Calculated properties

With r²SCAN, we obtain for the (10-10) TlAlO3 surface (P63/mmc) an IP of 5.7 eV.
With r²SCAN, we obtain for Fe2VAl (Fm-3m) a mass per unit volume of 6.96 g cm⁻³, an energy above the convex hull of competing phases of -49 meV atom⁻¹ and an atomization energy per atom of 4.66 eV atom⁻¹.
Calculations on Rh3Zn2Al (Cmmm) with r²SCAN yield a ρ_ph(300 K) along the best-conducting direction (r2SCAN, SOC-corrected where applicable) of 3.92 μΩ-cm.
Calculations on Ca2CuWO6 (P-1) with r²SCAN+U yield a V/N of 12 Å³ per atom.
With r²SCAN+rVV10, we obtain for SrSnN2 (R-3m) a compression modulus of 146 GPa.
Calculations on BiTiF7 (P21) with r²SCAN yield a formation energy of -3.2 eV atom⁻¹.
With r²SCAN with spin-orbit coupling, we obtain for LiAlTiSe4 (P2/m) an E_inv (r2SCAN, negative for inverted bands) of 0.20 eV.
With r²SCAN, we obtain for ScSe (P63/mmc) a V/N of 20 Å³ per atom. Measurements on ScSe (Fm-3m) find a volume of 20.09 Å³/atom (diffraction).